Computed values

At the r2SCAN+D3(BJ) level, CuAlI4 in I-4, #82 shows a mean atomic volume of 36.0 Å³ per atom.
According to r²SCAN, WMoGe2Si2 in Amm2 has a mean atomic volume of 14.2 Å³ per atom.
At the mBEEF level, HfZrRe4 in F-43m shows a mean atomic volume of 16.6 Å³ per atom.
According to SevenNet-0 (machine-learned potential), CaOsO4 in I4_1/a, #88 has a mean atomic volume of 13.6 Å³ per atom.
At the PET-OMat-S (machine-learned potential) level, Cu2Al3 in P-3m1, #164 shows a mean atomic volume of 14.9 Å³ per atom.
According to optB88-vdW, Sr4SbPBr2 in I-4m2 has a mean atomic volume of 34.2 Å³ per atom.
According to r²SCAN, LiC2HO2 in P-1, #2 (+3% uniaxial strain parallel to [100]) has a mean atomic volume of 9.9 Å³ per atom. When unstrained LiC2HO2 (P-1) is measured, the volume is 9.79 Å³/atom (120 K, diffraction).
At the HSE level, ZrNbVW in F-43m, #216 shows a mean atomic volume of 16.9 Å³ per atom.
According to GGA-PBEsol, Mo6ZnSi in Pm-3 has a mean atomic volume of 14.5 Å³ per atom.
At the GGA-PBEsol level, RbBaSrO6Cl in R3m, #160 shows a mean atomic volume of 15.8 Å³ per atom.
At the HSEsol level, CuGePTe in R3m, #160 shows a mean atomic volume of 22.4 Å³ per atom.
At the LDA level, Ge5S2Se3 in I4/mmm shows a mean atomic volume of 20.2 Å³ per atom.
At the GGA-PBEsol level, Mg2Si3GeO10 in P-1 shows a mean atomic volume of 10.1 Å³ per atom.
According to HSE, Rb4SeTe in R-3m, #166 has a mean atomic volume of 47.9 Å³ per atom.
At the HISS+SOC level, Mg3MoP4 in Pmn2_1, #31 shows a mean atomic volume of 23.5 Å³ per atom.
According to r²SCAN, Ag3Sn4 in R-3m, #166 has a mean atomic volume of 24.1 Å³ per atom.
According to PET-OMat-S (machine-learned potential), Tl2Au2Se3S in Amm2, #38 has a mean atomic volume of 28.0 Å³ per atom.
At the r²SCAN level, Hf2Ge in I4/mcm, #140 shows a mean atomic volume of 19.2 Å³ per atom.
At the GGA-PBEsol level, HfTeH2 in I4mm shows a mean atomic volume of 14.5 Å³ per atom.
According to GGA-PBEsol, Ba2ZnSeO6 in Fm-3m (+2.4% biaxial strain in the (001) plane) has a mean atomic volume of 12.7 Å³ per atom.
According to r²SCAN, Mn2FeCoAl8 in I4/mmm, #139 (remark: doubtful) has a mean atomic volume of 13.3 Å³ per atom.
According to rVV10, sulphur in Cmme, #67 (remark: doubtful: it relaxed to a cell whose proportions differ from the given one's by over 8%) has a mean atomic volume of 24.4 Å³ per atom. Experimentally, S (Fddd) has a volume of 25.76 Å³/atom (298 K, diffraction).
At the BLYP level, In4CN2O in I-42m, #121 shows a mean atomic volume of 17.3 Å³ per atom.
According to HSE, β-molybdenum digermanide (+1.6% uniaxial strain parallel to [001]) has a mean atomic volume of 15.0 Å³ per atom. Measurements on unstrained MoGe2 (Pnma) find a volume of 15.65 Å³/atom (diffraction).